DFT (r2SCAN) gives La<sub>2</sub>Th (space group R3m) a volume of 35.3 Å³/atom.

DFT (r2SCAN) gives OsBe (space group Pm-3m) a volume of 10.8 Å³/atom.

Experiment gives PbNb2O6 (R3m) a volume of 13.62 Å³/atom (diffraction). hybrid DFT (HSE06) gives lead metaniobate (space group P-31m) a volume of 14.5 Å³/atom.

In experiments on LiF (Fm-3m), the volume is 8.17 Å³/atom (diffraction). DFT (r2SCAN) gives lithium fluoride (space group P4/mmm) a volume of 12.6 Å³/atom.

DFT (r2SCAN) gives InGaSe<sub>2</sub>S (space group Cc) a volume of 26.6 Å³/atom.

As measured, PbS (Fm-3m) has a volume of 26.06 Å³/atom (250 K, diffraction). DFT (r2SCAN) predicts that lead sulfide (space group P4/m) has a volume of 29.3 Å³/atom.

r²SCAN+U gives K2NiF5 (space group P4/mmm) a volume of 16.1 Å³/atom.

r²SCAN+rVV10 predicts that FrLi(N3)2 (space group I-42d) has a volume of 18.9 Å³/atom.